Simulation summary

Na2Bi2S3Te [Cm] (+1.6% uniaxial strain parallel to [100]) was studied in PBE0@PBE, where its calculated bandgap energy equals 2.4 eV. Within PBEsol, Zr4Fe6AlSb [P-3m1] (treated as non-magnetic) is found to have a calculated bandgap energy of 0.0 eV. Within HSE06@PBE, Cd2Sn2S3Se [P1] (on the lattice of Pb2Sn2S3Se) is found to have a calculated bandgap energy of 1.3 eV. PbSbAsO6 [P-31c] ((0001) in-plane biaxial strain of +2.4%, no out-of-plane cell relaxation) was studied in PBEsol, where its calculated bandgap energy equals 1.6 eV. Experiment gives ZnSe (F-43m) a band gap of 2.67 eV (300 K, direct). Within PBE, cubic ZnSe is found to have a calculated bandgap energy of 1.1 eV. Within PBE+D3(BJ), Bi2Sb4Te9 [P-3m1] (-4.5% biaxial strain in the (0001) plane, other dimensions held) is found to have a calculated bandgap energy of 0.0 eV. When CdIn2Se4 (P-42m) at ambient pressure is measured, the band gap is 1.55 eV (photocurrent spectral response in a photoelectrochemical cell). CdIn2Se4 [I-42m] (at 4.5 GPa) was studied in GLLB-SC, where its calculated bandgap energy equals 1.5 eV. GeSi2O6 [C2] was studied in GW (G₀W₀@PBE), where its calculated bandgap energy equals 7.9 eV. Experimentally, unstrained LiGaS2 (orthorhombic Pna21) has a band gap of 4.15 eV (single crystal, optical absorption). Within PBE, LiGaS2 [P-3m1] ((0001) in-plane biaxial strain of +3%, no out-of-plane cell relaxation) is found to have a calculated bandgap energy of 1.5 eV. Within PBE, AuLi4 [R-3m] is found to have a calculated bandgap energy of 0.0 eV. Within PBE, Cu2CoAl [P-3m1] (+1.5% uniaxial strain parallel to [0001]) is found to have a calculated bandgap energy of 0.0 eV. Pb2ZrHfO6 [Amm2] was studied in HSE03, where its calculated bandgap energy equals 3.5 eV.